At the optB86b-vdW level, trinickel boride (Ni3B) [#62] shows an average volume per atom of 9.3 Å³/atom. When it is measured, the volume is 9.48 Å³/atom (293 K, diffraction).

According to r2SCAN+D4, InNaSe2 [#166] has an average volume per atom of 23.8 Å³/atom. In experiments on InNaSe2 (R-3m), the volume is 23.79 Å³/atom (diffraction).